DFT results

| Crystal | Symmetry | System | Method | Remark | Result | lab value |
|---|---|---|---|---|---|---|
| ZrSe2 | P-6m2 | atomically thin sheet, 2 layers | rev-vdW-DF2 | doubtful: the gap is so narrow that the bands may be crossed or inverted | calculated min. direct gap 1.059 eV | bulk ZrSe2 (P-3m1): smallest direct gap 1.61 eV |
| Sn3S2Se4 | - | point defect V_Sn^× (next to 1 S and 5 Se) in a sheet, 27-atom cell | HSE06 hybrid DFT | doubtful | IP 6.00 eV | - |
| VCrFeSi(110) | F-43m | 6.0 Å film | DFT (PBEsol) | - | near-Fermi-level density of states (DOS, window half-width ≈ 0.2 eV) 0.839 states/eV per atom; spin polarisation near the Fermi level -18.49 %; maximum site-projected spin moment 2.145 Bohr magnetons | - |
| AlB2-type TiB2 | P6/mmm | (10-11) surface, 8.1 Å film | r2SCAN meta-GGA | - | workfunction 4.58 eV | TiB2 (P6/mmm): work function 4.19 eV |
| NbTe2 | P-6m2 | - | DFT-LDA | - | near-Fermi-level density of states (DOS, window half-width ≈ 0.4 eV) 0.792 states/eV per atom | - |
| Sc3Zn9Al2 | C2/m | Nb substituting for Sc (12-fold site), 1 in 6 | HSE06 hybrid DFT | - | substitution energy E_sub 1.68 eV | - |
| Ru3B(110) | Cmcm | 10.6 Å film | optB88-vdW | - | workfunction 4.75 eV | - |
| InAlPAs | Pmm2 | neutral As-on-In antisite (next to 2 As and 2 P), 32-atom cell | DFT-LDA | - | calculated widest band gap in the vicinity of the Fermi level 0.266 eV; calculated HOMO-LUMO energy gap ΔE_HL 0.266 eV | - |
| SrTaIr | P4/nmm | - | PET-MAD-S 1.6 (machine-learned potential) | - | lowest zone-center optical phonon frequency (negative if imaginary) 75.72 1/cm | - |
| Mo2GaC | - | film, in (10-10) orientation,, about 8 Å thick | DFT (PBEsol) | - | a-axis length 3.034 angstrom; unit-cell edge length b 13.06 angstrom; mean nearest-neighbour distance 2.208 angstrom; thickness between the outermost atoms 6.597 angstrom | - |
| Mg4YPt5 | P4/mmm | - | r2SCAN+SOC | - | near-Fermi-level density of states (DOS, window half-width ≈ 0.2 eV) 0.259 states/eV per atom | - |
| zircon-type PrCrO4(110) | - | 5.1 Å film | DFT (PBEsol) | - | E_surf 0.66 J/m^2 | - |
| ScHfGa6 | P4/mmm | point defect V_Ga^× (next to 8 Ga and 4 Sc), 32-atom cell | HSE06 hybrid DFT | - | near-Fermi-level density of states (DOS, window half-width ≈ 0.4 eV) 0.283 states/eV per atom | - |
| YScGe2(010) | Pmc2_1 | 5.6 Å film | BLYP | - | near-Fermi-level density of states (DOS, window half-width ≈ 0.2 eV) 0.993 states/eV per atom | - |
| V4Ru3Co(110) | P4/mmm | 4.2 Å film | MACE-MPA-0 (machine-learned potential) | - | E_surf 1.96 J/m^2 | - |
| Ta4Ir5Zn | P4/mmm | - | r2SCAN meta-GGA | - | near-Fermi-level density of states (DOS, window half-width ≈ 0.4 eV) 0.682 states/eV per atom | - |
| Bi2Sb2Te3(11-20) | R-3m | 6.6 Å film | DFT-LDA | doubtful: it includes the strain energy of another functional's geometry | E_surf 0.46 J/m^2 | - |
| InGa6As7 | Imm2 | point defect Sb_As (site 4 of 4), 1 in 14 | HSEsol+SOC | - | calculated widest band gap in the vicinity of the Fermi level 0.802 eV; calculated HOMO-LUMO energy gap ΔE_HL 0.802 eV | - |
| RaAs3 | C2/m | - | r2SCAN+SOC | - | near-Fermi-level density of states (DOS, window half-width ≈ 0.4 eV) 0.093 states/eV per atom | - |
| Co2PtSi2(100) | P4/mbm | 6.6 Å film | r2SCAN meta-GGA | - | near-Fermi-level density of states (DOS, window half-width ≈ 0.2 eV) 0.561 states/eV per atom; spin polarisation near the Fermi level -6.50 %; maximum site-projected spin moment 1.554 Bohr magnetons | - |
| triclinic CuWO4(100) | - | 9.3 Å film | r2SCAN meta-GGA | not the ground state; doubtful: the run may have ended in a false, metastable or unconverged electronic or spin state | E_vac − E_CBM 5.35 eV | - |
| PdZn8 | I4/mmm | - | SevenNet-0 (machine-learned potential) | - | formation energy -0.17 eV atom⁻¹ | - |
| RuIr(11-20) | P-6m2 | 4.1 Å film | HSE12s | doubtful: it includes the strain energy of another functional's geometry | E_surf 3.33 J/m^2 | - |
| In2NAs | P1 | point defect V_N^× (site 3 of 3), 24-atom cell, from the pure elements | PET-MAD-S 1.6 (machine-learned potential) | - | defect formation energy 0.67 eV | - |